DFT results

We ran HSE06+D3 on InGaO₃ in Cmc2₁ and found that its volume is 13 Å³ per atom. Experimentally, InGaO3 (P63/mmc) has a volume of 11.42 Å³/atom (diffraction). When N in Immm (at 1.5 GPa) is calculated with r2SCAN+D3(BJ) (remark: doubtful: two programs disagree under rev-vdW-DF2), the volume is 16 Å³ per atom. When La₅AgS₈ in I4̄ is calculated with hybrid DFT (HSE06), the calculated band gap is 2.3 eV. We ran SCAN on Mg₄CdZnS₆ in P2/m and found that its mean electron mass is 0.32 electron masses. We ran hybrid DFT (HSE06) on CoIr2In3 in P-3m1 (on the lattice of CoNi2In3) and found that its net moment is 0.3 μB per atom. When CsRbLi₂SSe in Amm2 is calculated with PET-MAD-S 1.6+D3(BJ) (machine-learned potential), the lowest optical phonon at the zone centre (negative if imaginary) is -104.5 cm⁻¹. We ran GW (G0W0@r2SCAN) on Mg2CdZnO4 in P3m1 (+2.4% biaxial strain in the (0001) plane, other dimensions held) and found that its calculated smallest direct gap is 2.290 eV. When δ-VPO₅ is calculated with r2SCAN+D3(BJ), the mean electron mass is 2.90 electron masses.